DFT results

Within DFT-r2SCAN, ZnPt2In (space group Pmm2) (-0.5% biaxial strain in the (010) plane) is found to have a maximum first-shell In–neighbour separation r_max of 3.081 Å and a lattice strain perpendicular to the (010) planes of 0.547 %.

τ-AlMn (biaxially strained by -2.4% in the (110) plane) was studied in PBEsol+DMFT, where its computed VBM–CBM gap equals 0.0 eV.

ScSbF₆ (space group C2/m) was studied in DFT-PBEsol, where its atomic volume equals 18 Å³ per atom.

In₂YNaBr₆ (space group R3) ([0001], [112̄0] shear strain component = +5.4%) was studied in HISS, where its computed minimum direct band gap equals 4.560 eV, its E(ε) − E(0) equals 2.009 meV atom⁻¹ and its shear stress component equals 0.331 GPa.

Within rVV10, TeBr₃ (space group Cm) is found to have an atomic volume of 34 Å³ per atom.

AuBa₂P (space group Fm3̄m) was studied in DFT-r2SCAN, where its average electron effective mass equals 0.17 mₑ.

NiScF₆ (space group P1̄) (in the unit cell of ScPtF₆) was studied in DFT-PBEsol (remark: doubtful: the cell isn't fully relaxed), where its magnetic moment per atom equals 0.1 μB/atom.

Within DFT-PBEsol, GaBaPO (space group P3m1) is found to have a B0 of 67 GPa.

Experiment gives Ta2O5 (Amm2) a band gap of 4.0 eV (powder, diffuse reflectance). Within DFT-HSE06, Ta2O5 (space group Cmmm) is found to have a computed minimum direct band gap of 4.288 eV.

Within rev-vdW-DF2, PtTa₂Zr₂ (space group I4/mmm) is found to have a density of states within about 0.2 eV of the Fermi energy of 0.950 states/eV per atom.

Within DFT-PBEsol, Zn₂Pt₂ZrSr (space group P3̄m1) is found to have an atomic volume of 20 Å³ per atom.

InAlP2 (space group C2/m) was studied in PET-OMAD-S (machine-learned potential), where its atomic volume equals 18 Å³ per atom.

Hg₅SeTe₄ (space group R3m) was studied in HISS, where its atomic volume equals 33 Å³ per atom.

RhCu2Al4 (space group Cmmm) was studied in PET-OMAD-S (machine-learned potential) (remark: without LO-TO splitting), where its ω_max(Γ) equals 369 cm⁻¹.

Within DFT-PBEsol, Ba₃As₃P₃N₈O₆ (space group P1) (remark: doubtful: the cell isn't fully relaxed) is found to have a longitudinal wave velocity of the polycrystalline aggregate of 5.290 km/s, a polycrystalline shear wave velocity of 2.978 km/s and a Debye temperature from elastic constants of 410.9 K.

In₂Rh₃Sc₂ (space group R3̄m) was studied in DFT-PBEsol, where its density of states within about 0.2 eV of the Fermi energy equals 0.496 states/eV per atom, its Hill shear modulus equals 44.92 GPa, its aggregate Young's modulus Y (VRH) equals 120.8 GPa, its elastic constant C11 equals 196.9 GPa, its elastic constant C12 equals 100.1 GPa and its elastic constant C13 equals 89.48 GPa.